Calculated properties

1. Al3CdGaMgO8 (R3m, #160): SevenNet-0 (machine-learned potential) transverse speed of sound in a polycrystal 3.705 km/s, elastic Debye temperature 564.0 K
2. BiCr2O6Sb (R3, #146): PBE (remark: doubtful: the gap is so narrow that the bands may be inverted) hole mass (harmonic mean over directions) 0.560 m_e
3. O2Si (C2, #5), neutral Si vacancy (VSi) (site 2 of 3), 24-atom cell: r²SCAN calculated widest gap near the Fermi level 4.121 eV, calculated gap between filled and empty levels 0.982 eV; vs experimental value: undoped O2Si (amorphous, fused silica): band gap 9.0 eV (298 K)
4. hexagonal-diamond Ge (11-20), 10.0 Å film, hydrogen-capped: r²SCAN (remark: doubtful: it includes the strain energy of another functional's geometry) surface energy relative to the bulk and H2 molecules 0.371 J/m²
5. FeNi (R-3m, #166), neutral Fe vacancy (VFe), 32-atom cell, Ni-rich: PET-OMat-S (machine-learned potential) formation energy 1.55 eV
6. CdMg2O4Zn (11-20) (P3m1, #156), 4.9 Å film: SevenNet-l3i5 (machine-learned potential) surface energy 0.98 J/m²
7. orthorhombic Br3CsPb (0 1 0) (Pnma, #62), 9.1 Å film: PBEsol+D3(BJ) calculated band gap 3.15 eV
8. AlGa2InSb4 (Pmm2, #25), neutral Al antisite on the In site (AlIn), under -2.25% of biaxial strain in the (100) plane ({100} on the underlying tetragonal axes), 32-atom cell: HSE06@PBE calculated widest gap near the Fermi level 0.803 eV, calculated gap between filled and empty levels 0.803 eV
9. Zn5S3Se2 (R3m), (11-20) surface, 3.9 Å film: PBEsol electron affinity 3.20 eV
10. CSnTi2 MAX phase, neutral Sn vacancy (VSn), 32-atom cell: r2SCAN+rVV10 density of states within about 0.4 eV of the Fermi level 0.528 states/eV per atom
11. Hg2K, slab model of the (110) surface, about 9 Å thick, with Ag for the outermost Hg: r²SCAN work function 2.95 eV
12. Ga3InS2Se2 (P3m1, #156), neutral Ga antisite on the Se site (GaSe) (site 1 of 2), 32-atom cell: PBE+D3(BJ) mean outward shift of the defect site's first shell of neighbours 0.079 Å, largest shift of a host atom 0.127 Å
13. Al6As5P (Cm), (010) surface, 12.1 Å film: HSE06@PBE ionization energy 5.78 eV
14. rock-salt BrNa (1 1 0) (Fm-3m, #225), 8.5 Å film: HSE06 calculated smallest direct gap 4.818 eV; vs experimental value: bulk BrNa (rock-salt, Fm-3m): band gap 7.5 eV (approximate)
15. N2O2WZr (Pc, #7): PBEsol (remark: doubtful) hole mass (harmonic mean over directions) 1.424 m_e
16. MoN2Nb (11-20) (P63/mmc, #194), 5.8 Å film: PBE mean distance to the nearest neighbour 2.064 Å, distance between the film's outermost nuclei 4.274 Å, shortest distance between two atoms 2.044 Å
17. Au3Sb4Y3 (I-43d, #220), Hg-on-Au substitution (HgAu), 16.7% Hg: PBEsol calculated widest gap near the Fermi level 0.413 eV, calculated gap between filled and empty levels 0.000 eV
18. GeMg2O6Ti (R3, #146), Si-on-Ge substitution (SiGe), 1 in 4: PBEsol substitution energy -2.91 eV
19. Pt2AgCu4Al3 (Cm), (010) surface, 4.2 Å film: PBE (remark: doubtful) density of states within about 0.2 eV of the Fermi level 0.337 states/eV per atom
20. TiPt3SSe7 (Pm), P substituting for Se (site 2 of 7), 1 in 14: r2SCAN+D3(BJ) density of states within about 0.4 eV of the Fermi level 0.190 states/eV per atom
21. cuprite (Cu2O), (1 1 1) facet, 7.3 Å film: LDA+U ionization energy 5.48 eV; vs experimental value: ionisation energy 5.78 eV ((111) face, 90 K, 6 eV laser photoemission)
22. AlGa2PSb2 (P3m1, #156), Zn-on-Al substitution (ZnAl), 1 in 4: PBEsol lattice constant a 4.146 Å, lattice constant c 10.35 Å, mean distance from the doped site to its 4 nearest neighbours 2.564 Å, change in volume per atom -0.990 %
23. fluorite-type CoSi2 (Fm-3m), (111) surface, 18.6 Å film: r²SCAN density of states at the Fermi level 0.466 states/eV per atom
24. InGaAl2Sb4 (R3m): PET-MAD-S 1.6 (machine-learned potential) lowest optical phonon at the zone centre (negative if imaginary) 31.11 cm⁻¹